Simulation summary

LiSr3Pd (Pnma), (001) surface by r²SCAN => surface formation energy 0.4 J/m²
HfZr3O (Pm-3m) by r²SCAN => E_form -1.2 eV/atom
beta-Zn2V2O7 by r²SCAN => V/N 12 A^3/atom [measured: volume = 12.71 Å³/atom (diffraction)]
MnGe2Se4 (P2_1/m) by r2SCAN+rVV10 => V/N 25 A^3/atom
CdI2-type SiS2 (P-3m1), N on S's site by r2SCAN+rVV10, against HSE06's band edges => acceptor CTL w.r.t. VBM 1.07 eV, ionization energy of the deepest defect level, measured from the nearer band edge 1.07 eV
Zn3As2O6 (Pbam) by r²SCAN => bulk modulus 54 GPa
BaAgP (P6_3/mmc) by HSE => computed energy band gap 0.8 eV
Mn3Fe13 (Amm2), (001) surface by r²SCAN => surface formation energy 2.1 J/m²